Simulation summary

α-Si3N4 in P31c by PBE+D3 => computed smallest direct gap 4.877 eV; vs experimental value: optical gap = 5.6 eV (powder, diffuse reflectance edge)
wurtzite CdTe in P6_3mc by GW (G₀W₀@PBE) => computed smallest direct gap 1.527 eV; vs experimental value: CdTe (P63mc): band gap = 1.47 eV (film, UV-Vis absorption)
Br8 Ge3 Sn1 in P-6m2 by HSE06@PBE => computed smallest direct gap 2.917 eV
ZnO in P42/mnm by PBE+D3(BJ) => computed smallest direct gap 0.795 eV; vs experimental value: ZnO (wurtzite, P63mc): band gap = 3.4 eV (300 K)
Br1 Cl3 K4 in Pmmm, (010) plane strained biaxially by +2.4%, remaining dimensions unchanged by HSE06@PBE => computed smallest direct gap 5.863 eV
Ba1 O3 Zr1 in P6_3/mmc by optB86b-vdW => computed smallest direct gap 3.187 eV; vs experimental value: Ba1 O3 Zr1 (cubic perovskite, Pm-3m): smallest direct gap = 4.89 eV (UV-visible transmittance)
Cd1 Pb1 Te2 in P3m1 by optB88-vdW => computed smallest direct gap 0.624 eV
ScCu2GaO4 in P-3m1, +1.5% biaxial strain in the (0001) plane by HSE => computed smallest direct gap 3.230 eV
Bi1 S3 Sb1 in Cm by HSE06@PBE => computed smallest direct gap 1.188 eV
inverse perovskite Ba3PbO, ε_biax = -1.6% in the (001) plane by B3LYP => computed smallest direct gap 0.549 eV
Al3 Ga3 In2 N8 in Pm, ε_biax = -2% in the (001) plane by HSE06@PBE => computed smallest direct gap 2.132 eV
O6 Pb2 Ti1 Zr1 in P4mm, ε_biax = +1.2% in the (001) plane by LDA => computed smallest direct gap 1.926 eV
Ga2 In1 O6 Y1 in P-3m1, fixed ScInGa2O6 cell by GGA-PBE => computed smallest direct gap 2.675 eV
Ga1 N1 by GW (G₀W₀@PBE) => computed smallest direct gap 3.115 eV; vs experimental value: band gap = 3.4 eV (wurtzite, optical)
F6 O4 Pb1 Zr3 in Fm-3m by r²SCAN => computed smallest direct gap 3.921 eV
Hf1 O6 Pb2 Sn1 in Pmm2, uniaxially strained by +1.6% along [100] by GGA-PBEsol => computed smallest direct gap 2.397 eV